Calculated properties

We ran GGA-PBEsol on RbCu3TeSe in #156 and found that its hole effective mass (harmonic mean over directions) is 0.462 m_e, its G_VRH is 9.87 GPa, its modulus of elasticity (Hill average) is 25.08 GPa, its elastic stiffness coefficient c11 is 38.51 GPa and its elastic stiffness coefficient c12 is 11.61 GPa.
We ran r2SCAN+SOC on LaW2SiGeC in #99 and found that its mean density of states in a window of roughly ±0.4 eV centred on EF is 0.384 states/eV per atom and its excess enthalpy over a mechanical mixture of P4/mmm LaW2Si2C and P4/mmm LaW2Ge2C is -7.517 meV per atom.
We ran GGA-PBEsol on HfTaGaC in P-3m1 and found that its bulk elastic modulus is 177 GPa.
We ran MACE-MPA-0 (machine-learned potential) on Ca2CuAl3 in R-3m and found that its average volume per atom is 20 Å³/atom.
We ran r²SCAN on IrPt2 in C2/m and found that its average volume per atom is 15 Å³/atom.
We ran r²SCAN on BaMoO4 in #141 (remark: without LO-TO splitting) and found that its highest Γ-point phonon frequency is 920 cm-1. Experiment gives BaMoO4 (I41/a) a highest zone-centre phonon of 892 cm⁻¹ (spontaneous Raman).
When BaMgIn3 in I4mm is calculated with PET-OMAD-S (machine-learned potential), the lowest zone-center optical phonon frequency (negative if imaginary) is 43.63 cm-1.
We ran rVV10 on VPb2Cl6 in #12 and found that its calculated band gap is 0.6 eV.
We ran r²SCAN on VCr2Rh9 in #164 and found that its magnetic moment is 0.3 Bohr magnetons per atom.
When HfTeH2 in I4mm is calculated with GGA-PBEsol, the εs is 12.
When ZrPtGe in #186 is calculated with r²SCAN (remark: doubtful), the intraband plasma frequency ωp (isotropic average) is 1.984 eV, the ħω_p,ab is 2.190 eV and the intraband plasma energy for polarisation parallel to the c axis is 1.490 eV.
We ran GGA-PBEsol on Mg3Ga in #221 and found that its intrinsic resistivity at 300 K is 8 uOhm cm.
We ran optB88-vdW on Sn2PbSi in I-42d and found that its average volume per atom is 34 Å³/atom.
When La2PtPdP2 in #187 is calculated with BLYP, the mean density of states in a window of roughly ±0.2 eV centred on EF is 0.271 states/eV per atom.
When TaRuCo in #194 is calculated with MS2, the mean density of states in a window of roughly ±0.2 eV centred on EF is 0.593 states/eV per atom.
We ran GGA-PBEsol on MgCd2ZnO4 in #8 and found that its average volume per atom is 14 Å³/atom.
We ran GGA-PBEsol on AuRhCuZn in F-43m and found that its average volume per atom is 14 Å³/atom.
When CuAlSe2 in #84 (+2.25% (001) biaxial strain) is calculated with MACE-MPA-0 (machine-learned potential), the average volume per atom is 28 Å³/atom. In the lab, unstrained CuAlSe2 (I-42d) shows a volume of 21.54 Å³/atom (diffraction).
We ran SevenNet-0 (machine-learned potential) on TaNbC in #157 and found that its elastic stiffness coefficient c44 is 65.33 GPa, its isotropic Poisson ratio (VRH) is 0.398, its isotropic aggregate VP is 5.651 km/s, its polycrystalline transverse sound velocity is 2.330 km/s and its θD from the mean sound velocity is 324.1 K.
We ran OFR2 on MnB2 in #65 (remark: not the ground state) and found that its mean density of states in a window of roughly ±0.4 eV centred on EF is 0.332 states/eV per atom, its spin polarisation near the Fermi level is 2.66 % and its maximum local spin moment is 1.850 μB. In the lab, MnB2 (P6/mmm) shows an ordered moment of 2.6 μB (powder, for Mn, neutron diffraction).
We ran PBEsol+D3(BJ) on CaSn2Sb in P4/mmm and found that its mean density of states in a window of roughly ±0.2 eV centred on EF is 0.523 states/eV per atom.
When SrYNO in #123 is calculated with AM05, the me* is 0.23 m_e.
When SrLi2Al3 in #191 is calculated with GGA-PBEsol, the heat of formation is -0.2 eV atom⁻¹.
We ran HSE on HfMn3CuZn in #160 and found that its calculated band gap is 0.0 eV.